{"formula": "HfZr2TiTe8", "sg": "P2/m", "xc": "PBE", "remark": "doubtful: it includes the strain energy of another functional's geometry", "formation energy [eV per atom]": -0.8}
{"formula": "baddeleyite (ZrO2)", "case": "(001) facet, 10.4 Å film", "xc": "PBEsol", "electron affinity [eV]": 3.5, "experimental value": "ZrO2 (phase not stated): electron affinity 2.4 eV"}
{"formula": "rocksalt LaP", "sg": "Fm-3m", "case": "(001) facet, 18.1 Å film", "xc": "WC", "work function [eV]": 3.8}
{"formula": "AlN", "sg": "F-43m", "case": "(110) surface, 9.3 Å film", "xc": "PET-OMAD-S (machine-learned potential)", "surface energy [J/m²]": 2.4}
{"formula": "wurtzite GaP", "sg": "P63mc", "xc": "HSE06@PBE", "theoretical band gap [eV]": 2.0, "experimental value": "GaP (wurtzite, P63mc): band gap 2.13 eV (nanostructure, 4 K)"}
{"formula": "MgZn3O4", "sg": "Cm", "xc": "HSE06+D4", "theoretical widest gap near the Fermi level [eV]": 2.923, "theoretical gap between filled and empty levels [eV]": 2.923, "experimental value": "MgZn3O4 (alloy, P63mc): band gap 3.83 eV (film, optical absorption)"}
{"formula": "ZnSnO3", "sg": "C2/m", "case": "(001) facet, 22.6 Å film", "xc": "PBE", "ionization potential [eV]": 7.5}
{"formula": "Mn2Fe3", "sg": "Fmmm", "case": "(001) facet, 9.9 Å film", "xc": "r2SCAN", "work function [eV]": 5.0}